Calculated properties

[r²SCAN] Cu1 La2 O6 Pd1 [R-3, rhombohedral], (0001)-plane biaxial strain: +1%: calculated band gap = 0.00 eV
[TPSS] Al1 Ga1 Sb2 [P6_3mc, hexagonal]: density of states within about 0.2 eV of the Fermi level = 0.292 states/eV per atom
[mTASK] Al1 Au1 Hg2 S4 [I-42m, tetragonal], cell parameters taken from AgHg2AlS4: calculated smallest direct gap = 0.950 eV
[MS2] Al1 Au1 Li1 Sc1 [F-43m, cubic]: calculated band gap = 0.36 eV
[GGA-PBEsol] Al2 N2 Nb1 V3 [P3m1, trigonal]: volume = 12.0 Å³ per atom
[optB88-vdW] Cl1 F3 Ge1 [Cmc2_1, orthorhombic], at a pressure of 3 GPa: mean electron effective mass = 0.59 electron masses
[GGA-PBEsol] Cl1 F1 H4 Rb6 [C2/m, monoclinic], cell parameters taken from K6H4ClF: calculated band gap = 3.15 eV
[MACE-MPA-0 (machine-learned potential)] Ga1 Mn3 Se8 V1 [R3m, rhombohedral]: bulk modulus = 35 GPa
[BKS (force field)] silicon dioxide [I4_1/amd, tetragonal]: volume = 20.5 Å³ per atom [experiment: SiO2 (P3121): volume = 12.58 Å³/atom (diffraction)]
[r²SCAN] C3 Mo1 Nb1 Si1 [P3m1, trigonal], P3m1 atomic arrangement with 14% mixed pairs: density of states within about 0.4 eV of the Fermi level = 0.340 states/eV per atom
[optB88-vdW] Co4 Cu1 Pd1 [P-6, hexagonal], +1.6% strain applied along the [11-20] axis: density of states within about 0.2 eV of the Fermi level = 0.963 states/eV per atom, spin polarisation near the Fermi level = -71.87 %, largest spin moment on one atom = 1.686 μB
[HSE] Ag8 Bi1 Ca2 Sb1 [P-4m2, tetragonal], under +2.25% shear between [100] and [001]: density of states within about 0.4 eV of the Fermi level = 0.312 states/eV per atom, energy relative to the unstrained cell = 0.991 meV/atom, shear stress = 0.640 GPa
[r²SCAN] GdC2 [C2/c]: density of states within about 0.2 eV of the Fermi level = 0.281 states/eV per atom, spin polarisation near the Fermi level = -8.87 %, shear modulus (Hill average) = 46.44 GPa, Young's modulus (Hill average) = 120.4 GPa, largest spin moment on one atom = 6.950 μB, Poisson's ratio (Hill average) = 0.296
[r²SCAN] Al3 As1 In1 Sb3 [P3m1, trigonal], (11-20)-plane biaxial strain: +2%: strain normal to the (11-20) plane = -1.197 %
[GGA-PBEsol] As1 Cd1 O1 Y1 [P4/nmm, tetragonal], cell parameters taken from YZnAsO: hole mass (harmonic mean over directions) = 0.284 m_e, shear modulus (Hill average) = 55.65 GPa, Young's modulus (Hill average) = 143.9 GPa, elastic constant C11 = 223.4 GPa, elastic constant C12 = 92.83 GPa
[CHGNet 0.3.0 (machine-learned potential)] Ba1 O9 Zr4 [Pmmn, orthorhombic] (remark: without LO-TO splitting): highest zone-center phonon frequency = 817 cm⁻¹
[r²SCAN] HfSn2TiS8 [C2/m], +3.6% biaxial strain in the (001) plane: energy relative to the unstrained cell = 17.54 meV/atom, mean in-plane stress, positive in tension = 3.316 GPa
[MACE-MPA-0 (machine-learned potential)] Al2 Ir2 Mn1 Ru1 Zr2 [P-4m2, tetragonal]: bulk modulus = 184 GPa
[TPSS] Ta1 Ti1 W2 [P4_2/mmc, tetragonal]: density of states within about 0.4 eV of the Fermi level = 1.175 states/eV per atom
[HSE12s] Co4 Nb1 Ta1 [P-3m1, trigonal], P-3m1 atomic arrangement with 62% mixed pairs: density of states within about 0.4 eV of the Fermi level = 0.421 states/eV per atom, spin polarisation near the Fermi level = 8.88 %, largest spin moment on one atom = 2.328 μB
[r²SCAN] calcium pyroniobate [C2/m, monoclinic], (001)-plane biaxial strain: -2%: longest distance from O to its first shell of neighbours = 1.924 Å, strain normal to the (001) plane = 2.519 %
[GGA-PBEsol] Co1 Cu2 Ga1 Se4 [Fmm2, orthorhombic], ↑↑ spin arrangement: lattice constant a = 7.732 Å, lattice constant b = 7.732 Å, lattice constant c = 10.95 Å, density = 5.798 g/cm³, mean distance to the nearest neighbour = 2.340 Å
[HSE] orthorhombic MnAl6: density of states within about 0.4 eV of the Fermi level = 0.217 states/eV per atom
[rev-vdW-DF2] Ge2 Mg1 O4 Zn1 [Pmm2, orthorhombic]: volume = 11.9 Å³ per atom